{"compound": "wurtzite-derived Zn2PN3", "method": "r²SCANh", "calculated VBM–CBM gap [eV]": 3.99, "measured": "band gap = 4.2 eV (powder, N K-edge X-ray emission and absorption spectroscopy)"}
{"compound": "hcp hafnium", "method": "PBEsol", "B_0 [GPa]": 114, "measured": "bulk modulus = 110 GPa (hexagonal)"}
{"compound": "indium(III) arsenide", "method": "BLYP", "remark": "without LO-TO splitting", "highest-frequency Γ mode without LO–TO splitting [1/cm]": 186, "measured": "highest zone-centre phonon = 214.8 cm⁻¹"}
{"compound": "orthorhombic aluminum oxide chloride", "space_group": "Pmmn", "method": "PET-MAD (a learned potential that was trained on r²SCAN), at its own relaxed structure and not DFT's", "enthalpy of formation [eV/atom]": -2.62, "measured": "formation enthalpy = -794.8 kJ/mol (powder, 298 K, solution calorimetry)"}
{"compound": "FeB-type TiSi", "space_group": "Pnma", "method": "PBE", "enthalpy of formation [eV/atom]": -0.77, "measured": "formation enthalpy = -39.2 kcal/mol (orthorhombic)"}
{"compound": "full-Heusler Co2TiSi", "method": "BLYP", "enthalpy of formation [eV/atom]": -0.52, "measured": "formation enthalpy = -245.6 kJ/mol (powder, 298 K, high-temperature direct synthesis calorimetry)"}
{"compound": "scheelite-type hafnium germanate", "method": "LDA", "B_0 [GPa]": 250, "measured": "bulk modulus = 242 GPa (high-pressure angle-dispersive powder X-ray diffraction)"}
{"compound": "ferroelectric LiTaO3", "space_group": "R3c", "system": "on the r2SCAN structure", "method": "QSGW with the vertex", "calculated VBM–CBM gap [eV]": 6.62, "measured": "band gap = 4.5 eV (UV absorption edge)"}
{"compound": "PbF2", "space_group": "Fm-3m", "method": "vdW-DF3-opt2", "calculated VBM–CBM gap [eV]": 4.38, "measured": "band gap = 5.0 eV (CaF2 type, approximate)"}
{"compound": "tetragonal titanium beryllide", "method": "BLYP", "B_0 [GPa]": 123, "measured": "bulk modulus = 136 GPa (ceramic, ultrasonic velocity)"}
{"compound": "triclinic Cs2In2(Te4O10)(TeO3)2", "space_group": "P-1", "method": "LDA", "calculated smallest valence-to-conduction band separation at the same k-point [eV]": 3.00}
{"compound": "α-quartz-type gallium orthoarsenate", "method": "PBE0", "single-crystal elastic constant C33 [GPa]": 87.9, "single-crystal elastic constant C44 [GPa]": 31.0, "single-crystal elastic constant C66 [GPa]": 18.2, "measured": "C33 = 103.5 GPa (single crystal, Brillouin spectroscopy), C44 = 30.7 GPa (single crystal, Brillouin spectroscopy), C66 = 19.12 GPa (single crystal, Brillouin spectroscopy)"}
{"compound": "hexagonal Mn5Si3", "method": "MS2", "volume [Å^3/atom]": 11.7, "measured": "volume = 12.44 Å³/atom (diffraction)"}
{"compound": "dhcp lanthanum", "space_group": "P63/mmc", "method": "vdW-DF2", "La spin moment [Bohr magnetons]": 0.00}
{"compound": "hexagonal Cs2W3O9(TeO3)", "space_group": "P63", "method": "PBE+U", "isotropic shear modulus [GPa]": 24.5, "polycrystalline Young's modulus E [GPa]": 62.5, "Poisson's ratio (polycrystalline average)": 0.278, "single-crystal elastic constant C11 [GPa]": 150, "single-crystal elastic constant C12 [GPa]": 57.5, "single-crystal elastic constant C13 [GPa]": 21.4}
{"compound": "tetragonal barium tungstate", "method": "PBE+U", "isotropic shear modulus [GPa]": 23.8, "polycrystalline Young's modulus E [GPa]": 62.4, "Poisson's ratio (polycrystalline average)": 0.312, "single-crystal elastic constant C11 [GPa]": 88.4, "single-crystal elastic constant C12 [GPa]": 47.2, "single-crystal elastic constant C13 [GPa]": 38.1}